Crystal & Space group & Case & Theory & Remark & Result & measured \\
\hline
Sn2HfSr3O9 & P4/mmm, tetragonal & in the unit cell of Sr3HfTi2O9 & mBJ & - & hole effective mass (harmonic mean over directions) 1.843 m_e & - \\
KInTe2 & I4/mcm & +4.5% biaxial strain in the (110) plane, other dimensions held & GGA-PBE & - & hole effective mass (harmonic mean over directions) 0.694 m_e; strain-induced change in total energy 17.06 meV atom⁻¹; direction-averaged in-plane stress σip (positive for tension) 1.530 GPa & - \\
NbVMoO8 & Cm & -1% uniaxial strain along [001] & r²SCAN & - & hole effective mass (harmonic mean over directions) 2.074 m_e; strain-induced change in total energy 0.612 meV atom⁻¹; uniaxial tensile stress (negative in compression) -1.179 GPa & - \\
HfIn2MgO6 & P-3m1, trigonal & - & optB88-vdW & doubtful & hole effective mass (harmonic mean over directions) 1.615 m_e & - \\
InTe & - & sheet & DFT-LDA & - & hole effective mass (harmonic mean over directions) 3.764 m_e & - \\
WSnO5 & Pm, monoclinic & ε_[001] = +1.2%, uniaxial & r²SCAN & doubtful & hole effective mass (harmonic mean over directions) 2.181 m_e & - \\
InBN2 & Amm2, orthorhombic & - & DFT-LDA & doubtful & hole effective mass (harmonic mean over directions) 0.351 m_e & - \\
AlSc2BiO6 & R3, rhombohedral & - & GGA-PBE & - & hole effective mass (harmonic mean over directions) 3.586 m_e & - \\
SnAl2SrO6 & I-42m, tetragonal & - & PBE+U & - & hole effective mass (harmonic mean over directions) 1.187 m_e & - \\
HfGeO4 & Cmmm & -1% biaxial strain in the (001) plane & GGA-PBE & - & hole effective mass (harmonic mean over directions) 1.628 m_e & - \\
CuYOS & P-6m2, hexagonal & - & GGA-PBEsol & - & hole effective mass (harmonic mean over directions) 1.405 m_e & - \\
Ba2ZrSnO6 & P4/mmm & +1% uniaxial strain along [100], other dimensions held & r²SCAN & doubtful & hole effective mass (harmonic mean over directions) 1.406 m_e & - \\
PbRbI2Br & P4/mmm, tetragonal & under an applied pressure of 2 GPa & DFT-LDA & - & hole effective mass (harmonic mean over directions) 0.101 m_e & - \\
ordered InGa0.5Al0.5O3 & P-6m2, hexagonal & -1.5% (0001) biaxial strain & GGA-PBE & doubtful & hole effective mass (harmonic mean over directions) 2.173 m_e & - \\
Bi4PO4I & C2/m, monoclinic & biaxially strained by +1.5% in the (001) plane, cell otherwise fixed & GGA-PBEsol & doubtful: the gap is so narrow that the bands may be inverted & hole effective mass (harmonic mean over directions) 0.696 m_e & - \\
ZrHf2GeO8 & Cm, monoclinic & in the unit cell of Hf2TiGeO8 & PBEsol+U & doubtful & hole effective mass (harmonic mean over directions) 4.535 m_e & - \\
lanthanum tantalate & P4/mmm, tetragonal & in the unit cell of LuTaO4 & GGA-PBE & - & hole effective mass (harmonic mean over directions) 1.168 m_e & - \\
hexagonal tungsten disulfide & - & biaxially strained by +3% in the (0001) plane, cell otherwise fixed & r²SCAN+rVV10 & - & hole effective mass (harmonic mean over directions) 0.592 m_e; strain-induced change in total energy 30.27 meV atom⁻¹; direction-averaged in-plane stress σip (positive for tension) 8.416 GPa & WS2 (single layer, P63/mmc): hole mass 0.39 m_e (monolayer, film, 300 K, parabolic fit of ARPES bands) \\
HgZn5Te6 & P3m1, trigonal & - & BLYP & - & hole effective mass (harmonic mean over directions) 0.222 m_e & - \\
MgSiN2 & P3m1 & on the lattice of MgGeN2 & DFT-LDA & doubtful & hole effective mass (harmonic mean over directions) 0.922 m_e & - \\
In3GaSe2S2 & R3m & - & r²SCAN+D3(BJ) & - & hole effective mass (harmonic mean over directions) 0.342 m_e & - \\
SnTi2Pb3O9 & Pm, monoclinic & +2.25% (001) biaxial strain & LAK & - & hole effective mass (harmonic mean over directions) 0.714 m_e; strain-induced change in total energy 8.196 meV atom⁻¹; direction-averaged in-plane stress σip (positive for tension) 4.341 GPa & - \\
Zn3Ca2O5 & Immm, orthorhombic & - & GGA-PBE & doubtful & hole effective mass (harmonic mean over directions) 1.362 m_e & - \\
Au8O3S & P-42m, tetragonal & -0.8% (001) biaxial strain & DFT-LDA & - & hole effective mass (harmonic mean over directions) 0.656 m_e & - \\